DFT results

- PdCoSi [Amm2, orthorhombic]: DFT (PBEsol) DOS within ~0.2 eV of E_F 0.750 states/eV per atom, spin polarization P close to the Fermi level -32.19 %, max. atomic spin moment m_s 0.713 Bohr magnetons
- SnWO₅ [Pm, monoclinic], +0.75% biaxial strain parallel to (010): r2SCAN meta-GGA distance from tungsten to the furthest atom in its first coordination sphere 2.057 Å, relative change in the (010) interplanar spacing -0.170 %
- Ta [Im-3m], +3% biaxial strain in the (110) plane: DFT (PBEsol) DOS within ~0.2 eV of E_F 1.421 states/eV per atom, Fermi velocity averaged over the Fermi surface 5.642 10⁵ m/s, average in-plane stress (σ_xx + σ_yy)/2 (tensile > 0) 7.404 GPa
- gallium [Cmce, orthorhombic], [010] axis strained uniaxially by -2.4%: MACE-MPA-0 (machine-learned potential) volume 20.2 Å³ per atom; vs experiment: unstrained Ga (Cmce): volume = 19.59 Å³/atom (diffraction)
- NbMoS₂Se₂ [P3m1, trigonal]: PBE+D3(BJ) volume 19.2 Å³ per atom
- GeBi₂Se₂Te₂ [I4̄m2, tetragonal]: r2SCAN meta-GGA ΔE_f -0.13 eV atom⁻¹
- rhombohedral perovskite lanthanum gallate, -1.2% biaxial strain parallel to (0001): PET-OMAD-S+D3(BJ) (machine-learned potential) softest optical mode frequency at q = 0 (negative if unstable) 97.73 1/cm
- HgMg₃S₂Se₂ [Pmm2, orthorhombic]: DFT (PBEsol) softest optical mode frequency at q = 0 (negative if unstable) 30.21 1/cm
- CsPbCl₂Br [P4/mmm, tetragonal], +2.4% biaxial strain parallel to (100): PET-OMAD-S+D3(BJ) (machine-learned potential) ΔE vs. the undeformed cell 7.750 meV/atom, average in-plane stress (σ_xx + σ_yy)/2 (tensile > 0) 1.345 GPa
- Ga₂AlSb₃ [P3m1, trigonal]: DFT (PBE) softest optical mode frequency at q = 0 (negative if unstable) 40.84 1/cm
- Zr₄S₅Se₃, sheet, biaxial strain ε_∥ = +1.6%: DFT-LDA calculated minimum direct energy gap 0.824 eV
- cobalt chloride [P3̄m1, trigonal]: DFT-LDA max. atomic spin moment m_s 2.392 Bohr magnetons; vs experiment: CoCl2 (rhombohedral, R-3m): ordered moment = 3.1 μB (for Co, neutron diffraction)
- Cr₃FeO₆ [Cmc2₁, orthorhombic]: PBE+U max. atomic spin moment m_s 4.210 Bohr magnetons
- elpasolite Cs2LiYCl6 [Fm-3m]: DFT-LDA calculated minimum direct energy gap 4.725 eV; vs experiment: band gap = 7.5 eV (estimate from optical spectroscopy)
- Ti3MoS8 [P-6m2]: r2SCAN meta-GGA (remark: doubtful) DOS within ~0.4 eV of E_F 0.192 states/eV per atom
- SnHfS₄ [P3̄m1, trigonal], using the SnPtS₄ cell parameters: HSEsol calculated E_g 0.95 eV